Computed values

hybrid DFT (HSE06) run on Li2TaNbO6 (Pmm2, orthorhombic), neutral O monovacancy (next to 2 Li, 1 Nb and 1 Ta), 40-atom cell finished: computed widest gap near the Fermi level = 2.854 eV, computed gap between filled and empty levels = 0.293 eV, net spin moment of the cell = 2 μB, largest spin moment on one atom = 0.680 μB
r2SCAN+D3(BJ)-ATM run on Sr2La2O5 (Cmce), Ba substituting for La, 1 in 8 finished: computed widest gap near the Fermi level = 3.907 eV, computed gap between filled and empty levels = 0.000 eV
hybrid DFT (HSE06) run on ScIn2Ga3N6 (P3m1, trigonal), N-site C (next to 3 Ga and 1 Sc), 1 in 24 finished: computed widest gap near the Fermi level = 1.225 eV, computed gap between filled and empty levels = 1.225 eV, net spin moment of the cell = 1 μB, largest spin moment on one atom = 0.529 μB
DD-RSH-CAM run on CuPN2 (I-42d) finished: computed widest gap near the Fermi level = 4.309 eV, computed gap between filled and empty levels = 4.309 eV
hybrid DFT (HSE06) run on Ge2Sb4STe7 (Pm, monoclinic), neutral native Ge interstitial, 28-atom cell finished: computed widest gap near the Fermi level = 0.319 eV, computed gap between filled and empty levels = 0.000 eV
DFT (LDA) run on pyrochlore La2Sn2O7 finished: computed widest gap near the Fermi level = 2.882 eV, computed gap between filled and empty levels = 2.882 eV; vs measured: optical gap = 3.93 eV (cubic, hydrothermal powder, 13 nm crystallites, from absorption edge, UV-vis diffuse reflectance)
hybrid DFT (HSE06) run on Mg2Zn4S3Se3 (Pm, monoclinic) finished: computed widest gap near the Fermi level = 2.934 eV, computed gap between filled and empty levels = 2.934 eV
hybrid DFT (HSE06) run on Sr9Sn3O2 (P-3m1), Ge substituting for Sn (site 2 of 2), 1 in 6 finished: computed widest gap near the Fermi level = 0.346 eV, computed gap between filled and empty levels = 0.346 eV
DFT (r2SCAN) run on Zr2Pt2GaSb (Fdd2, orthorhombic), Sb-site As, 1 in 4 finished: computed widest gap near the Fermi level = 1.226 eV, computed gap between filled and empty levels = 1.226 eV
N12 run on Ruddlesden–Popper Sr3Ti2O7 (I4/mmm), Sc substituting for Ti, 1 in 8 (remark: doubtful: the moment doesn't fit the electron count, so bands are partly filled on this k-mesh) finished: computed widest gap near the Fermi level = 1.797 eV, computed gap between filled and empty levels = 0.000 eV; vs measured: undoped Sr3Ti2O7 (I4/mmm): optical gap = 3.22 eV (taken as an indirect gap, at an unstated temperature, by photocurrent spectroscopy)
hybrid DFT (HSE06) run on half-Heusler NbIrGe (F-43m, cubic), neutral Li at an interstitial site, 24-atom cell finished: computed widest gap near the Fermi level = 1.251 eV, computed gap between filled and empty levels = 0.000 eV
DFT (PBEsol) run on In3Ga4P6As (Cm, monoclinic) finished: computed widest gap near the Fermi level = 0.884 eV, computed gap between filled and empty levels = 0.884 eV
GW (G0W0 from HSE06) run on normal spinel MgAl2O4 finished: computed widest gap near the Fermi level = 8.600 eV, computed gap between filled and empty levels = 8.600 eV
HISS+SOC run on Mg3Cd3S4Te2 (Cm) finished: computed widest gap near the Fermi level = 1.901 eV, computed gap between filled and empty levels = 1.901 eV
r2SCAN+rVV10 run on HgMnF6 (R-3, rhombohedral), neutral H at an interstitial site, 32-atom cell finished: computed widest gap near the Fermi level = 1.231 eV, computed gap between filled and empty levels = 0.906 eV
r2SCAN+rVV10 run on PbTiO3 (P21/m, monoclinic) finished: computed widest gap near the Fermi level = 3.506 eV, computed gap between filled and empty levels = 3.506 eV
mTASK run on thortveitite-type Sc2Ge2O7 finished: computed widest gap near the Fermi level = 6.279 eV, computed gap between filled and empty levels = 6.279 eV
CAM-B3LYP run on Ca3UO6 (R-3, rhombohedral) finished: computed widest gap near the Fermi level = 7.561 eV, computed gap between filled and empty levels = 7.561 eV
hybrid DFT (HSE06) run on Ti4Pt3NiGe4 (P-4m2, tetragonal), Ge-site B (4-fold site), 25% B (remark: doubtful: this method may have relaxed the cell to another structure than the given one) finished: computed widest gap near the Fermi level = 0.653 eV
r2SCAN+D3(BJ) run on wurtzite ZnO finished: computed widest gap near the Fermi level = 1.253 eV, computed gap between filled and empty levels = 1.253 eV; vs measured: band gap = 3.34 eV
N12-SX run on NaGaAs (C2/m), neutral Ga vacancy, 36-atom cell finished: computed widest gap near the Fermi level = 0.557 eV
B3PW91 run on cubic BaSnO3 (Pm-3m, cubic), Sn-site Cr, 1 in 8 (remark: doubtful) finished: computed widest gap near the Fermi level = 2.493 eV; vs measured: undoped BaSnO3 (perovskite, Pm-3m): band gap = 3.1 eV
DFT (PBEsol) run on monoclinic Ga2S3, Ga-site Se (site 2 of 2), 8.33% Se finished: computed widest gap near the Fermi level = 0.989 eV, computed gap between filled and empty levels = 0.000 eV; vs measured: undoped Ga2S3 (monoclinic, Cc): band gap = 3.05 eV (single crystal, 300 K, thermoreflectance)
GW (G0W0 from HSE06) run on K3H2GeNO3 (P-1), neutral H vacancy (site 2 of 2), 40-atom cell finished: computed widest gap near the Fermi level = 4.278 eV, computed gap between filled and empty levels = 4.278 eV
evGW@r2SCAN run on ordered CaTe0.75Se0.25 (Pm-3m, cubic) finished: computed widest gap near the Fermi level = 3.247 eV, computed gap between filled and empty levels = 3.247 eV
DFT (r2SCAN) run on MgZn5S5Se (Pm, monoclinic) finished: computed widest gap near the Fermi level = 2.499 eV, computed gap between filled and empty levels = 2.499 eV
HSE12 run on ScInS3, two-dimensional crystal finished: computed widest gap near the Fermi level = 3.382 eV, computed gap between filled and empty levels = 3.382 eV
DFT (PBEsol) run on KNCO (R3m, rhombohedral) finished: computed widest gap near the Fermi level = 4.430 eV, computed gap between filled and empty levels = 4.430 eV
hybrid DFT (HSE06) run on MgZn5S3Se3 (Cm, monoclinic), S-site P (next to 2 Mg and 2 Zn), 16.7% P finished: computed widest gap near the Fermi level = 2.574 eV, computed gap between filled and empty levels = 0.000 eV
hybrid DFT (HSE06) run on Na2AuSb (Cmcm, orthorhombic), Sb-site Ge, 12.5% Ge finished: computed widest gap near the Fermi level = 0.355 eV, computed gap between filled and empty levels = 0.000 eV
BLYP run on RhIrB2O6 (R-3), Pb substituting for Ir, 1 in 4 finished: computed widest gap near the Fermi level = 0.762 eV, computed gap between filled and empty levels = 0.000 eV
DFT (PBEsol) run on Ba2CaSnTe4 (P2/m, monoclinic) finished: computed widest gap near the Fermi level = 1.352 eV, computed gap between filled and empty levels = 1.352 eV